At the DFT-PBE level, tetragonal AlAuK2I6 (space group P4/mmm, tetragonal) (under 4 GPa pressure) shows a volume change of -12.85 %.

According to DFT-r2SCAN, a two-dimensional (2D) nanosheet of Pb2NBr has an ionisation energy of 6.0 eV.

According to DFT-PBE, RuIrCo (space group Imm2) (-0.8% uniaxial strain along [001]) has an a of 2.677 Å, a unit-cell edge length b of 3.709 Å, a c lattice constant of 7.830 Å, a density of 15.05 g cm⁻³, a mean NN distance of 2.595 Å and a min. Co–1NN distance of 2.613 Å.

According to DFT-r2SCAN, C15 Mo2Zr (space group Fd-3m, cubic) has a cell volume per atom of 18 Å³/atom. Experiment gives it a volume of 18.15 Å³/atom (diffraction).

At the PET-MAD-S 1.6 (machine-learned potential) level, GaAlNAs (space group P3m1) (remark: without LO-TO splitting) shows a top zone-centre optical mode of 551 cm-1.

According to DFT-HSE06, Fe2SbTe (space group P-6m2) (+1.6% uniaxial strain along [0001]) has a largest local spin magnetic moment μ_spin of 2.528 μ_B.

At the DFT-PBEsol level, tetragonal ZnPtTi2 (space group P4/mmm, tetragonal) shows a density of 9.769 g cm⁻³, a mean NN distance of 2.703 Å, an a of 3.212 Å, a c lattice constant of 5.867 Å and a mean bond length between the Pt site and its 14 nearest neighbours of 2.883 Å.

According to GW (G₀W₀@LDA), cubic potassium antimonide (space group Fm-3m, cubic) (under 2 GPa pressure) has a calculated energy gap of 2.3 eV. Measurements on K3Sb (cubic, Fm-3m) find a band gap of 1.4 eV (p-type photocathode).

At the DFT (LDA) level, rhombohedral MnZnSeTe (space group R-3m, rhombohedral) (spins antiparallel between neighbouring (0001) planes) shows an average DOS within approximately ±0.4 eV of the Fermi level of 0.577 states/eV per atom, a spin polarization ratio near the Fermi energy of 10.14 %, a largest local spin magnetic moment μ_spin of 3.901 μ_B and an energy difference ΔE with respect to the ferromagnetically initialised state of 11.46 meV per Mn atom.

At the PBE+D3(BJ) level, a sheet of SnCuO2 (+2.4% uniaxial strain in its plane, at right angles to a shortest lattice vector) (remark: doubtful) shows a vacuum work function of 5.1 eV.

At the AM05 level, LuYO3 (space group P3m1) (-1% uniaxial strain along [11-20]) shows a calculated energy gap of 4.4 eV.

According to PET-OMat-S (machine-learned potential), trigonal Pb2Ag5O6 (space group P-31m, trigonal) (biaxial ε_∥ = -1%, (11-20) plane) has an energy difference ΔE with respect to the unstrained lattice of 1.276 meV atom⁻¹ and an average in-plane stress (σ_xx + σ_yy)/2 (tensile > 0) of -1.308 GPa.